Simulation summary

## wurtzite lithium bromide in P63mc, hexagonal
DFT-r2SCAN results
volume: 25.0 Å³/atom
lab value: LiBr (Fm-3m): volume = 20.81 Å³/atom (diffraction)

## Sr4GeTe2 in I-42d
r2SCAN+rVV10 results
volume: 33.9 Å³/atom

## CaCu3HfTc3O12 in R-3
r2SCAN+U results
formation energy: -1.98 eV/atom

## Fe11Ni9Si12 in Amm2, double counting: fixed, bands: r2scan, kelvin: 600
r2SCAN+DMFT at 600 K with a fixed double counting results
magnetic ions' share of the states at the poorer edge of the gap by DMFT, taken as 0 if there is no gap or a wide band sets it: 0.00 %

## MnP-type vanadium arsenide in Pnma, orthorhombic, double counting: fixed, bands: pbesol, kelvin: 600
PBEsol+DMFT at 600 K with a fixed double counting, paramagnetic results
paramagnet's gap by DMFT: 0.0 eV
mass enhancement by DMFT: 1.36
electronic heat capacity coefficient γ by DMFT, per formula unit: 2.4 mJ/(mol K²)
paramagnet's largest lasting local moment along one axis by DMFT: 0.25 μB
largest instantaneous local moment along one axis by DMFT: 1.91 μB
lab value: VAs (Pnma): band gap = 0 eV (metallic, no gap)

## Zn2Sc2O5 (zinc scandium oxide) in Pc, monoclinic
DFT-r2SCAN results
formation energy: -2.83 eV/atom

## intermetallic VSn4 in Cmmm, orthorhombic
DFT-r2SCAN results
density: 7.04 g/cm³
cohesive energy: 3.57 eV/atom
states at Fermi level: 0.10 per eV per atom

## Li2BaCl4 in I422
r2SCAN0 results
theoretical band gap: 7.57 eV